At the SCAN0 level, Be₃CdTe₄ (P4̄3m) shows a calculated E_g of 3.4 eV.

According to LDA, L11 PtCu has a volume of 13 Å³/atom.

As measured, unstrained VO2 (Pnma) has a volume of 11.21 Å³/atom (diffraction). According to GGA-PBEsol, paramontroseite VO₂ (Pnma) ((001) biaxial strain, ε = +2%) has a volume of 11 Å³/atom.

According to optPBE-vdW, LaScCu₂O₂Te₂ (P4mm) has a calculated direct band gap of 0.905 eV.

At the PET-MAD-S 1.6 (machine-learned potential) level, InGa3As4 (P-4m2) shows a volume of 24 Å³/atom.

According to HISS, Cd₄Cu₄As₃P (I4mm) has a calculated E_g of 0.0 eV.

At the r²SCAN level, CaRhAs (P6̄m2) shows a ρλ figure of merit for basal-plane transport of 7.827 10⁻¹⁶ Ω m² and a c-axis resistivity scaling figure of merit (ρ_0λ) of 25.50 10⁻¹⁶ Ω m².

According to LDA+U, KNa₂VO₈ (I4̄2m) has an electron effective mass m* of 2.01 m_0.